| formula | space group | system | theory | remark | result | measured |
|---|---|---|---|---|---|---|
| RbYSnBr6 | P312 | - | DFT-PBEsol | - | relative permittivity ε_r (electronic contribution, averaged over directions) 3.459; static refractive index n(0) averaged over directions 1.860; optical birefringence (extraordinary minus ordinary) -0.212 | - |
| Rb2KNa3F6 | C2, monoclinic | - | r2SCAN+D3(BJ) | - | relative permittivity ε_r (electronic contribution, averaged over directions) 1.921; static refractive index n(0) averaged over directions 1.386 | - |
| Sc2InAl2N5 | C2/m | -1% biaxial strain in the (001) plane | r2SCAN+D3(BJ)-ATM | - | relative permittivity ε_r (electronic contribution, averaged over directions) 7.006; static refractive index n(0) averaged over directions 2.647 | - |
| Mg2C | Fm-3m | +3% biaxial strain in the (001) plane, other dimensions held | BLYP | doubtful | relative permittivity ε_r (electronic contribution, averaged over directions) 9.237; static refractive index n(0) averaged over directions 3.039 | - |
| BaCaGe4S10 | P1, triclinic | - | DFT-PBEsol | doubtful | relative permittivity ε_r (electronic contribution, averaged over directions) 9.033; static refractive index n(0) averaged over directions 3.005 | - |
| NaRhSSe | R3m, rhombohedral | - | DFT-PBEsol | doubtful | relative permittivity ε_r (electronic contribution, averaged over directions) 13.63; static refractive index n(0) averaged over directions 3.692 | - |
| SrSnWO6 | P312, trigonal | - | DFT (LDA) | - | relative permittivity ε_r (electronic contribution, averaged over directions) 4.172; static refractive index n(0) averaged over directions 2.043; optical birefringence (extraordinary minus ordinary) -0.319 | - |
| In2S3 | C2/m | +2% biaxial strain in the (001) plane | r2SCAN+D3(BJ) | - | relative permittivity ε_r (electronic contribution, averaged over directions) 7.029; static refractive index n(0) averaged over directions 2.651 | In2S3 (γ, P-3m1): refractive index = 3.06 (300 K, As-doped); unstrained In2S3 (I41/amd): electronic permittivity = 6.5 |
| BaSrGa4O8 | P-31m, trigonal | - | EV93 | - | relative permittivity ε_r (electronic contribution, averaged over directions) 3.290; static refractive index n(0) averaged over directions 1.814; optical birefringence (extraordinary minus ordinary) -0.067 | - |
| radium selenide | Fm-3m, cubic | on the lattice of RaTe | DFT-PBEsol | - | relative permittivity ε_r (electronic contribution, averaged over directions) 5.073; static refractive index n(0) averaged over directions 2.252; optical birefringence (extraordinary minus ordinary) 0.000 | - |
| BeHgZn3S5 | R3m, rhombohedral | - | DFT-PBEsol | doubtful | relative permittivity ε_r (electronic contribution, averaged over directions) 6.663; static refractive index n(0) averaged over directions 2.581 | - |
| NaAg2ScCl6 | R-3, rhombohedral | - | r2SCAN+D3(BJ) | - | relative permittivity ε_r (electronic contribution, averaged over directions) 3.443; static refractive index n(0) averaged over directions 1.855; optical birefringence (extraordinary minus ordinary) 0.009 | - |
| Li2ClI | I-42d, tetragonal | +3% biaxial strain in the (001) plane, other dimensions held | AM05 | - | relative permittivity ε_r (electronic contribution, averaged over directions) 2.831; static refractive index n(0) averaged over directions 1.683; optical birefringence (extraordinary minus ordinary) 0.006 | - |
| GaP | P42/mnm | - | r2SCAN+D3(BJ)-ATM | - | relative permittivity ε_r (electronic contribution, averaged over directions) 8.833; static refractive index n(0) averaged over directions 2.972 | GaP (F-43m): electronic permittivity = 9.11, refractive index = 3.3 (300 K) |
| InGa3Al2P6 | Pmm2, orthorhombic | - | DFT-PBEsol | doubtful | relative permittivity ε_r (electronic contribution, averaged over directions) 9.940; orientation-averaged phonon thermal conductivity at 300 K 29.47 W/m·K; direction-averaged lattice contribution to the thermal conductivity at 300 K with every element isotopically pure 29.89 W/m·K; static refractive index n(0) averaged over directions 3.153 | - |
| CsZnAgSe2 | Cmme, orthorhombic | - | N12 | - | relative permittivity ε_r (electronic contribution, averaged over directions) 5.276; static refractive index n(0) averaged over directions 2.297 | - |